Simulation summary

| formula | symmetry | case | theory | remark | result | measured |
|---|---|---|---|---|---|---|
| YGa₅N₆ | P2/m | - | PET-OMAD-S (machine-learned potential) | without LO-TO splitting | top optical phonon 663 cm⁻¹ | - |
| Sr₄BiSb | Cmmm | - | rev-vdW-DF2 | doubtful: it includes the strain energy of another functional's geometry | energy of formation -0.86 eV per atom | - |
| KY₂CuS₄ | Cmcm | - | DFT-PBEsol | - | longest distance from K to its first shell of neighbours 3.185 Å | - |
| TaMoC₂ | P6̄m2 | - | PET-OMat-S (machine-learned potential) | - | elastic constant C44 105.2 GPa; Poisson's ratio (Hill average) 0.349; longitudinal speed of sound in a polycrystal 5.938 km/s; transverse speed of sound in a polycrystal 2.859 km/s; elastic Debye temperature 410.7 K | - |
| PtNi₃Ge₄ | Pm | -0.5% biaxial strain in the (100) plane | DFT-PBE | - | density of states within about 0.2 eV of the Fermi level 0.348 states/eV per atom; energy relative to the unstrained cell 0.357 meV/atom; mean in-plane stress, positive in tension -0.875 GPa | - |
| VSnSe₄ | P2/m | +1.2% uniaxial strain along [001] | PBE+D3(BJ) | - | net moment 0.13 μB per atom | - |
| ZnP4 | P21/c | on the lattice of CdP4 | SevenNet-l3i5 (machine-learned potential) | - | bulk modulus 24 GPa | - |
| TaNb₂N₃ | Cm | +3% biaxial strain in the (001) plane, other dimensions held | DFT-PBE | doubtful | density of states within about 0.2 eV of the Fermi level 0.076 states/eV per atom | - |
| YSc₃Al₄N₈ | R3̄m | - | revTPSS | - | calculated smallest direct gap 0.705 eV | - |
| CuAl | P4/mmm | - | DFT-PBE | doubtful | mean Fermi velocity 8.836 10⁵ m/s | - |
| NaCu₃O₂ | R3̄m | - | WC | - | volume 14.2 Å³ per atom | - |
| Rb₃NbO₈ | I4̄2m | - | DFT-PBE | - | volume 17.8 Å³ per atom | - |
| PrNi₂B₂C | I4/mmm | +1.2% biaxial strain in the (110) plane | SevenNet-0 (machine-learned potential) | - | energy relative to the unstrained cell 3.133 meV/atom; mean in-plane stress, positive in tension 3.600 GPa | - |
| boron nitride | - | two-dimensional (2D) nanosheet | SCAN | - | calculated band gap 5.23 eV | - |
| Ag5CuSn2 | Pm | -2.4% uniaxial strain along [001] | DFT-PBE | - | longest distance from Ag to its first shell of neighbours 3.103 Å; mean transverse strain 0.862 % | - |
| K₂PtSeS | Pmmm | - | PBE0@PBE | - | calculated band gap 2.79 eV | - |
| Ru₂SnSi | P2₁ | - | DFT-PBEsol | - | energy of formation -0.29 eV per atom | - |
| AlB2-type ZrB2 | P6/mmm | - | DFT-PBEsol | - | volume 10.1 Å³ per atom | volume 10.18 Å³/atom (diffraction) |
| Mg3ZnO4 | Pm-3m | +3.6% shear strain between [001] and [110] | PET-OMAD-S (machine-learned potential) | - | energy relative to the unstrained cell 5.158 meV/atom; shear stress 4.807 GPa | - |
| Hg₆SSe₅ | R3 | on the lattice of Cd6SSe5 | DFT-r2SCAN | - | bulk modulus 54 GPa | - |
| Ga₄Te₂SeS | P3m1 | - | PBE+D3(BJ) | doubtful: the gap is so narrow that the bands may be inverted | mean electron mass 0.12 electron masses | - |
| TiZrCu | I4mm | - | DFT-PBEsol | - | volume 16.7 Å³ per atom | - |
| Tl₂AuCoF₆ | P1̄ | - | PBE+U | - | largest spin moment on one atom 2.760 μB | - |
| KNaSbNbO6 | F-43m | +3% biaxial strain in the (110) plane | DFT-PBE | - | volume 13.2 Å³ per atom | - |